With rev-vdW-DF2, we obtain for HfPtS4 (P2/m, monoclinic) (biaxial ε∥ = -1.5%, (100) plane) a mean electron mass of 0.41 electron masses.
With SevenNet-0 (machine-learned potential), we obtain for CaFe2OS2 (Pmmn, orthorhombic) a lowest optical phonon at the zone centre (negative if imaginary) of -25.09 cm⁻¹.
With PBEsol, we obtain for HfZrSi2O8 (C222, orthorhombic) (remark: doubtful) a hole mass (harmonic mean over directions) of 5.355 m_e.
With PBE, we obtain for BaRh2B2 (I4/mmm, tetragonal) a resistivity times mean free path, ρλ (along c) of 47.11 10⁻¹⁶ Ω m².
With LDA, we obtain for PbHfO3 (R3m, rhombohedral) (biaxial ε∥ = +1%, (0001) plane) a calculated band gap of 2.95 eV. In the lab, unstrained PbHfO3 (perovskite, Pbam) shows a band gap of 3.4 eV (optical measurement).
Calculations on Eu3FeO (Pm-3m) with WC yield a net moment of 4.46 μB per atom.
Calculations on Sn2Si3Ge5 (Imm2, orthorhombic) (biaxial ε∥ = +2%, (001) plane) with PBEsol yield a calculated band gap of 0.00 eV.
Calculations on a 2D sheet of Ge with PBE (remark: doubtful) yield a work function of 4.73 eV.
With HSE06, we obtain for cubic Cs3AlF6 (Fm-3m) (+1% uniaxial strain along [111]) a calculated smallest direct gap of 8.728 eV.
With PBE, we obtain for Al4P2AsSb (Pmm2, orthorhombic) (under 3 GPa) a hole mass (harmonic mean over directions) of 0.361 m_e.
Calculations on MgZnHf2O6 (R3, rhombohedral) (under biaxial strain of -2.4% in the (0001) plane, other dimensions fixed) with PBEsol yield a mean electron mass of 1.57 electron masses.
Calculations on CsSb4F13 (I-4) with r²SCAN yield a volume of 17.4 Å³ per atom. In experiments on CsSb4F13 (I4/m), the volume is 17.51 Å³/atom (diffraction).
Calculations on Pb2HfZrO6 (P4/mmm) with LDA (remark: doubtful: it includes the strain energy of another functional's geometry) yield an energy of formation of -2.90 eV per atom.
Calculations on BaCa2Bi2 (P-3m1, trigonal) with HSE06@PBE yield a calculated band gap of 1.60 eV.
Calculations on CdMnO2 (C2/m, monoclinic) with PBE yield a shear modulus (Hill average) of 40.88 GPa, a Young's modulus (Hill average) of 111.5 GPa, a largest spin moment on one atom of 4.360 μB, a Poisson's ratio (Hill average) of 0.363, a longitudinal speed of sound in a polycrystal of 5.333 km/s and a transverse speed of sound in a polycrystal of 2.470 km/s.
Calculations on Mo3SnS8 (P-6m2, hexagonal) with PET-OMAD-S (machine-learned potential) (remark: doubtful: it includes the strain energy of another functional's geometry) yield an energy of formation of -0.69 eV per atom.